{"compound": "wolframite-type NiWO4", "method": "revPBE", "remark": "without LO-TO splitting", "top optical phonon [cm-1]": 809, "observed": "highest zone-centre phonon 890 cm⁻¹ (wolframite, monoclinic P2/c, powder, Raman spectroscopy)"}
{"compound": "CsCl-type CsI", "space_group": "Pm-3m", "method": "B3LYP", "remark": "without LO-TO splitting", "top optical phonon [cm-1]": 40, "observed": "highest zone-centre phonon 63.7 cm⁻¹ (give or take 1.7)"}
{"compound": "Li3NiCoMnO6", "space_group": "C2", "method": "LDA", "remark": "without LO-TO splitting", "top optical phonon [cm-1]": 594}
{"compound": "rhombohedral Cs4PbBr6", "method": "revTPSS", "remark": "without LO-TO splitting", "top optical phonon [cm-1]": 118, "observed": "Cs4PbBr6 (R-3c): highest zone-centre phonon 126 cm⁻¹ (film, Raman spectroscopy)"}
{"compound": "rocksalt KCl", "space_group": "Fm-3m", "method": "r2SCAN", "remark": "without LO-TO splitting", "top optical phonon [cm-1]": 145, "observed": "highest zone-centre phonon 145.4 cm⁻¹"}
{"compound": "rocksalt AgF", "method": "rev-vdW-DF2", "remark": "without LO-TO splitting", "top optical phonon [cm-1]": 182, "observed": "zone-centre TO phonon 5.1 THz (NaCl structure)"}
{"compound": "ceria (CeO2)", "space_group": "Fm-3m", "method": "optB86b-vdW", "remark": "without LO-TO splitting", "top optical phonon [cm-1]": 430, "observed": "highest zone-centre phonon 464 cm⁻¹ (cubic fluorite, ceramic, 300 K, Raman scattering)"}
{"compound": "spinel LiTi2O4", "method": "r²SCAN+U, harmonic", "remark": "without LO-TO splitting", "top optical phonon [cm-1]": 637, "observed": "LiTi2O4 (Fd-3m): highest zone-centre phonon 625 cm⁻¹ (at 294 K, by Raman scattering, on a single-crystalline film)"}